compound, symmetry, case, theory, remark, result, measured
RbMg4PAs2, #123, fixed CsMg4PAs2 cell, OFR2, -, theoretical minimum direct band gap 1.601 eV, -
Sr2Sb2O2Se3, #12, -, DFT-r2SCAN, -, theoretical minimum direct band gap 1.010 eV, "Sr2Sb2O2Se3 (P21/c): band gap 1.72 eV (powder, diffuse reflectance)"
MgZnO2, #122, +1.5% (001) biaxial strain, LAK, -, theoretical minimum direct band gap 2.685 eV, "MgZnO2 (alloy, P63mc): band gap 4.5 eV (film)"
LiAgCuTaTe4, #16, -, DFT-r2SCAN, -, theoretical minimum direct band gap 1.473 eV, -
K2Al3, #139, -, evGW0@r2SCAN, -, theoretical minimum direct band gap 0.938 eV, -
Pb4SSe2Te, #115, -, ωB97X, -, theoretical minimum direct band gap 4.564 eV, -
K2TeBrCl5, #107, uniaxial [100] strain of +1.2%, DFT-HSE06, doubtful: this method may have relaxed the cell to another structure than the given one, "theoretical minimum direct band gap 3.447 eV; strain energy -0.518 meV per atom; σ (uniaxial, tension positive) 0.175 GPa", -
Ba2SnTe3, C2/c, "+1.5% biaxial strain in the (001) plane, other dimensions held", DFT-HSE06, -, theoretical minimum direct band gap 2.408 eV; strain energy 3.633 meV per atom; mean biaxial stress (tension positive) 0.978 GPa, -
C2F6S, P21/m, -, HSE06+D3(BJ), -, theoretical minimum direct band gap 6.039 eV, -
Cd2HgC3N6, #12, -, WC, -, theoretical minimum direct band gap 1.398 eV, -
LiSc2BiO6, #146, -1.5% (0001) biaxial strain, DFT-HSE06, -, theoretical minimum direct band gap 4.119 eV; strain energy 4.922 meV per atom; mean biaxial stress (tension positive) -4.482 GPa, -
Zn2Mg2SSe3, #156, -, mTASK, -, theoretical minimum direct band gap 3.593 eV, -
LuMgF5, #15, -, DFT-HSE06, -, theoretical minimum direct band gap 9.370 eV, -
Ag4Hf2Se5S, Pm, -, DFT-HSE06, -, theoretical minimum direct band gap 1.616 eV; 50th-percentile optical transition energy 4.603 eV, -
Sb6MoO12, #148, -, DFT (LDA), -, theoretical minimum direct band gap 2.105 eV, -
C34H44, #2, -, GW (G0W0@r2SCAN), -, theoretical minimum direct band gap 3.326 eV, -